Simulation summary

At the revPBE level, a two-dimensional crystal of TiSnS₄ (+3% biaxial strain in its plane) shows a computed minimum direct band gap of 0.712 eV.
According to BLYP, trigonal SrMn₂As₂ [P3̄m1] has a maximum atom-resolved spin moment of 3.922 μB. When SrMn2As2 (P-3m1) is measured, the ordered moment is 3.6 μB (trigonal CaAl2Si2-type, for Mn, neutron diffraction).
At the PBE level, monoclinic GeSi₂N₄ [P2₁/m] (+1% biaxial strain in the (100) plane, other dimensions held) shows an average nearest-neighbor distance ⟨dNN⟩ of 1.767 Å, a shortest N–neighbor distance in the first coordination shell of 1.747 Å and a longest N–X distance (X = first-shell neighbor) of 1.874 Å.
At the PW91 level, Na2Te [Fm-3m] (+2.4% uniaxial strain along [111], other dimensions held) shows a lowest optical-branch frequency at the BZ center (negative for an imaginary mode) of 119.3 cm^-1 and a mean high-frequency relative permittivity of 4.276.
At the MACE-MPA-0 (machine-learned potential) level, hexagonal HfCo₃C₂ [P6/mmm] shows an elastic constant C44 of 208.9 GPa, a Poisson's ratio from the Hill-averaged bulk and shear moduli of 0.274, an isotropic aggregate VP of 6.983 km/s, an isotropic aggregate VS of 3.897 km/s and a Debye temperature from elastic wave velocities of 610.8 K.
According to SevenNet-l3i5 (machine-learned potential), SnSi2Ge3 [I-4m2] has a bulk elastic modulus of 67 GPa.
At the PBEsol level, ZnSn2O5 [Cmcm] shows a computed VBM–CBM gap of 0.72 eV.
According to PET-OMAD-S+D3(BJ) (machine-learned potential), CaCdF4 [P4/mmm] (-1.6% biaxial strain in the (100) plane) (remark: without LO-TO splitting) has an ω_max(Γ) of 408 cm^-1.
According to LDA, tetragonal zinc monoselenide (ZnSe) [P4/nmm] has a formation enthalpy of -0.48 eV atom⁻¹. In the lab, ZnSe (F-43m) shows a formation enthalpy of -38 kcal/mol, or -0.824 eV/atom (298 K).
At the HSE06@PBE level, trigonal ordered Cd₀.₅Zn₀.₅Te [P3m1] shows a computed minimum direct band gap of 1.611 eV.
At the MACE-MPA-0 (machine-learned potential) level, tetragonal LaMnPS [P4/nmm] (at 8 GPa) (remark: doubtful: it relaxed to a cell whose proportions differ from the given one's by over 8%) shows a volume of 17.2 Å3/atom.
At the SCAN level, monoclinic TiSnSe₄ [P2/m] shows a D(E) averaged from about 0.2 eV below to about 0.2 eV above EF of 0.260 states/eV per atom.
According to PBEsol, α-tungsten hemicarbide [P3̄m1] (+1.6% biaxial strain in the (0001) plane, other dimensions held) has a computed VBM–CBM gap of 0.00 eV. Experimentally, unstrained W2C (hexagonal) has a band gap of 0 eV (a metal, no gap).
At the PET-OMat-S (machine-learned potential) level, hexagonal Cs₂Mg₃N₂S [P6/mmm] shows a Hill shear modulus of 6.27 GPa, a VRH-averaged elastic modulus E of 17.28 GPa, an elastic constant C11 of 63.55 GPa, an elastic constant C12 of 55.39 GPa, an elastic constant C13 of 1.85 GPa and an elastic constant C33 of 23.14 GPa.
According to PBE+D3(BJ), rhombohedral Li₂HN [R3m] has a volume of 8.0 Å3/atom.
At the PBE+U level, orthorhombic Sr₄Mn₂O₇ [Cmce] shows a formation enthalpy of -2.75 eV atom⁻¹.
According to PET-OMat-S (machine-learned potential), CsCl-type AlCo has a Hill shear modulus of 101.8 GPa, a VRH-averaged elastic modulus E of 256.0 GPa, an elastic constant C11 of 260.2 GPa, an elastic constant C12 of 133.9 GPa, an elastic constant C44 of 140.2 GPa and a Poisson's ratio from the Hill-averaged bulk and shear moduli of 0.258. In experiments on AlCo (Pm-3m), the Young's modulus is 294 GPa (B2).
According to PBEsol, orthorhombic TaNb₂N₃ [Cmmm] has a D(E) averaged from about 0.4 eV below to about 0.4 eV above EF of 0.476 states/eV per atom.
According to LDA, HgPb3STe3 [Pmm2] has a computed minimum direct band gap of 0.321 eV.
At the PBEsol level, orthorhombic Nb₃CrN₄ [Imm2] shows a longest Nb–X distance (X = first-shell neighbor) of 2.243 Å.
At the PBE level, orthorhombic rubidium aluminate (RbAlO₂) [Pna2₁] (-3% biaxial strain in the (001) plane, other dimensions held) shows an effective mass of electrons of 0.39 m_e.
At the rev-vdW-DF2 level, Ge2BiScO5 [P3m1] shows a volume of 14.5 Å3/atom.
According to PBE, trigonal Hg₃Zn₃TeS₂Se₃ [P31m] has an elastic constant C44 of 16.22 GPa, a Poisson's ratio from the Hill-averaged bulk and shear moduli of 0.332, an isotropic aggregate VP of 3.369 km/s, an isotropic aggregate VS of 1.692 km/s and a Debye temperature from elastic wave velocities of 189.2 K.
At the AM05 level, tetragonal HfZrSi₂O₈ [I4̄m2] (-4.5% biaxial strain in the (110) plane) shows a computed minimum direct band gap of 4.965 eV.
At the SevenNet-l3i5+D3(BJ) (machine-learned potential) level, trigonal ordered MoS₁.₇₅Se₀.₂₅ [P3m1] (remark: without LO-TO splitting) shows an ω_max(Γ) of 473 cm^-1.
At the r²SCAN+rVV10 level, ScIn3O6 [R3] (remark: doubtful: it includes the strain energy of another functional's geometry) shows a formation enthalpy of -2.41 eV atom⁻¹.
According to mBJ, orthorhombic boron monoarsenide (BAs) [Fmm2] has a computed VBM–CBM gap of 0.36 eV. Experimentally, BAs (zincblende, F-43m) has a band gap of 1.82 eV.
At the SCAN level, tetragonal PbZnH₄ [P4/mmm] shows a D(E) averaged from about 0.2 eV below to about 0.2 eV above EF of 0.142 states/eV per atom.
According to LDA (VWN), orthorhombic FeCoPdNi [Pmmm] has a D(E) averaged from about 0.2 eV below to about 0.2 eV above EF of 0.784 states/eV per atom, a degree of spin polarisation around EF of -58.18 % and a maximum atom-resolved spin moment of 2.808 μB.
According to rev-vdW-DF2, hexagonal CoNi₄Cu₅ [P6̄m2] (-2.25% biaxial strain in the (0001) plane) (remark: doubtful) has a volume of 10.7 Å3/atom.
According to PBEsol, trigonal ordered InP₀.₅Sb₀.₅ [P3m1] (+1% biaxial strain in the (11-20) plane, other dimensions held) has a strain energy of 2.181 meV per atom and a mean in-plane stress σ∥ (positive = tensile) of 1.158 GPa.
At the PBE level, 2H-carborundum [P6₃mc] (-1% uniaxial strain along [0001]) shows a lowest optical-branch frequency at the BZ center (negative for an imaginary mode) of 256.8 cm^-1 and a mean high-frequency relative permittivity of 7.047. In experiments on unstrained SiC (2H, P63mc), the electronic permittivity is 6.51 (in the basal plane).